According to PBE0@PBE, a two-dimensional crystal of ZrHf₂Se₆ (space group C2/m) (number of layers: 1) has an E_vac − E_VBM of 6.25 eV.

At the GGA-PBEsol level, a (110) thin film of zinc selenide (film thickness ~10 Å) shows an E_vac − E_VBM of 5.65 eV.

At the vdW-DF2 level, a (110) slab of thortveitite-type indium germanate (space group C2/m) (film thickness 10.5 Å) shows an E_vac − E_VBM of 7.58 eV.

According to DFT-LDA, a two-dimensional crystal of ZrSeS₂ (space group Pm) (N = 2 layers) (remark: doubtful) has an E_vac − E_VBM of 5.86 eV.

According to PBE+D3(BJ), a two-dimensional crystal of beta-indium monoselenide (space group P6₃/mmc) (number of layers: 1) has an E_vac − E_VBM of 5.99 eV.

According to DFT-LDA, a (11-20) slab of AlGaNP (space group P3m1) (film thickness 6.9 Å) has an E_vac − E_VBM of 5.35 eV.

According to rSCAN, the (110) surface of Ge (space group Ia-3) (7.4 Å film, hydrogen-capped) has an E_vac − E_VBM of 4.67 eV.

According to HSEsol, a two-dimensional crystal of Hf₂SSe₂Te has an E_vac − E_VBM of 5.49 eV.

According to DFT-LDA, a two-dimensional crystal of Sb₄SeTe₅ (space group C2/m) (N = 2 layers) has an E_vac − E_VBM of 4.87 eV.

At the DFT-LDA level, a (11-20) slab of AlGaIn₂N₄ (space group P3m1) (film thickness 6.7 Å) shows an E_vac − E_VBM of 5.82 eV.

At the DFT-LDA level, a (100) slab of AlGa₂Sb₃ (space group Imm2) (film thickness 8.8 Å) shows an E_vac − E_VBM of 4.74 eV.

At the GGA-PBE level, a (010) slab of Sn₂Ge₄Se₃Te₃ (space group Cm) (film thickness 12.5 Å) shows an E_vac − E_VBM of 4.49 eV.

In the lab, Na3Sb (P63/mmc) shows an ionisation energy of 3.1 eV (film, photoelectric threshold energy, photoemission threshold). At the HSE06@PBE level, the (0001) surface of hexagonal Na3Sb (space group P63/mmc) (4.8 Å film) shows an E_vac − E_VBM of 3.10 eV.

Measurements on the (110) surface of GaSb (F-43m) find an ionisation energy of 4.79 eV (single crystal, (110) face, 1x1 surface). At the PBE+D3(BJ) level, a (110) slab of gallium antimonide (film thickness 17.3 Å) shows an E_vac − E_VBM of 4.46 eV.

According to GGA-PBEsol, the (001) surface of ScAlN2 (space group I41/amd) (6.3 Å film) has an E_vac − E_VBM of 3.85 eV.

According to DFT-LDA, a (11-20) slab of SnMgSSe (space group R3m) (film thickness 3.9 Å) has an E_vac − E_VBM of 5.42 eV.

In the lab, the (110) surface of ZnTe (F-43m) shows an ionisation energy of 5.76 eV ((110) face). At the WC level, a (110) slab of zinc telluride (film thickness 6.6 Å) shows an E_vac − E_VBM of 5.29 eV.

At the GGA-PBEsol level, a (010) slab of GeSiN₂O (space group Cm) (film thickness 4.5 Å) shows an E_vac − E_VBM of 6.32 eV.

According to r²SCAN, the (001) surface of GeSiO4 (space group P2/c) (4.7 Å film) has an E_vac − E_VBM of 8.18 eV.

According to GGA-PBEsol, the (0001) surface of hexagonal diamond Si (space group P63/mmc) (12.6 Å film, hydrogen-capped) has an E_vac − E_VBM of 4.50 eV.

According to SCAN, a (110) slab of zinc blende boron arsenide (film thickness 21.9 Å) has an E_vac − E_VBM of 5.26 eV.

At the GGA-PBEsol level, a (11-20) slab of GeSi₅ (space group P3m1) (H-terminated 5.8 Å slab) shows an E_vac − E_VBM of 4.78 eV.

At the GGA-PBEsol level, a (010) slab of M'-yttrium tantalate (space group P2/c) (film thickness 16.6 Å) shows an E_vac − E_VBM of 7.40 eV.

Experiment gives SiO2 (amorphous) an ionisation energy of 9.4 eV. At the r²SCAN level, a (100) slab of silica (space group Pna2₁) (film thickness 10.2 Å) shows an E_vac − E_VBM of 7.17 eV.

At the GGA-PBEsol level, a (010) slab of SnSi₃ (space group Fmm2) (H-terminated 14.5 Å slab) shows an E_vac − E_VBM of 4.36 eV.

At the GGA-PBE level, a (100) slab of rutile hafnium oxide (space group P4₂/mnm) (film thickness 4.9 Å) shows an E_vac − E_VBM of 7.65 eV.

At the DFT-LDA level, a two-dimensional crystal of germanium monosulfide shows an E_vac − E_VBM of 5.30 eV.

At the DFT-LDA level, the (110) surface of RhTaO4 (space group I41md) (9.5 Å film) shows an E_vac − E_VBM of 6.67 eV.

At the PBE+D3 level, a two-dimensional crystal of aluminum oxychloride (space group Pmmn) (N = 2 layers) shows an E_vac − E_VBM of 7.85 eV.

According to HSE06@PBE, a sheet of GeS2 (space group P42/nmc) (4 layers) has an E_vac − E_VBM of 6.34 eV.

According to HSE06@PBE, a (010) slab of scotlandite (lead sulfite) (film thickness 8.0 Å) has an E_vac − E_VBM of 6.78 eV.

According to GGA-PBEsol, the (010) surface of Al2AsP (space group Pmc21) (13.6 Å film) has an E_vac − E_VBM of 5.37 eV.